TPSS gives PbHgSSe [No. 156] (remark: doubtful: it includes the strain energy of another functional's geometry) a ΔE<sub>f</sub> of -0.23 eV per atom. vdW-DF-cx gives Mo<sub>3</sub>NbS<sub>4</sub>Se<sub>4</sub> [No. 6] (remark: doubtful: it includes the strain energy of another functional's geometry) a ΔE<sub>f</sub> of -0.96 eV per atom. LDA predicts that NbZrSiN [No. 160] has a density of states within about 0.2 eV of the Fermi energy of 0.380 states/eV per atom and an average Fermi velocity of 4.233 10⁵ m/s. HSEsol predicts that ZnSn<sub>2</sub>Pb<sub>3</sub>Te<sub>6</sub> [No. 99] (remark: doubtful: so small a gap may close between the k-points) has a theoretical E<sub>gap</sub> of 0.02 eV. PBEsol predicts that rocksalt YAs has a cell volume per atom of 23.7 Å3/atom. When it is measured, the volume is 24.21 Å³/atom (diffraction). PBE+D3(BJ) predicts that GaBP<sub>2</sub> [No. 115] (remark: without LO-TO splitting) has an ω<sub>max</sub>(Γ) of 678 cm-1. PW91 gives rhombohedral KNbO3 [R3m] (at 2 GPa) a cell volume per atom of 13.1 Å3/atom. Experiment gives KNbO3 (P4mm) at ambient pressure a volume of 12.98 Å³/atom (diffraction). PBEsol predicts that ordered Cd<sub>0.5</sub>Zn<sub>0.5</sub>SnO<sub>3</sub> [No. 146] (-0.5% uniaxial strain along [11-20]) has an E(ε) − E(0) of 0.224 meV per atom and a stress along the uniaxial loading direction (positive for tension) of -0.945 GPa. PBEsol predicts that SnHfS<sub>4</sub> [No. 65] (-1.6% biaxial strain in the (001) plane) has a density of states within about 0.2 eV of the Fermi energy of 0.089 states/eV per atom, an E(ε) − E(0) of 4.812 meV per atom and a mean in-plane stress σ<sub>∥</sub> (positive = tensile) of -2.096 GPa. HSE06@PBE predicts that SrC<sub>2</sub>N<sub>2</sub>Se<sub>2</sub> [No. 15] has a theoretical E<sub>gap</sub> of 4.34 eV. PBEsol predicts that TiSi<sub>3</sub>O<sub>8</sub> [No. 65] (remark: without LO-TO splitting) has an ω<sub>max</sub>(Γ) of 896 cm-1. r2SCAN+D4 gives wurtzite SiC a theoretical E<sub>gap</sub> of 2.66 eV. Measurements on it find a band gap of 3.2 eV (2H). PBEsol gives rocksalt SrSe a ΔE<sub>f</sub> of -2.07 eV per atom. When it is measured, the formation enthalpy is -92.2 kcal/mol (298 K). PBE predicts that Sc8AlInN10 [R-3m] has a length of lattice vector a of 3.191 Å, a c lattice constant of 77.51 Å, a density ρ of 4.674 g/cc, an average distance from each atom to its closest neighbor of 2.240 Å, a minimum first-shell coordination distance d<sub>min</sub> of Sc of 2.230 Å and a longest Sc bond length in the first coordination shell of 2.262 Å. PBE+D2 predicts that a free-standing 2D crystal of H<sub>2</sub>MnO<sub>2</sub> (-1% biaxial strain in its plane) has a magnetization M of 1.00 μ_B/atom. r2SCAN predicts that a free-standing 2D crystal of VMoS<sub>4</sub> (+2% uniaxial strain in its plane, at right angles to a shortest lattice vector, other dimensions held) has a work function φ of 6.15 eV.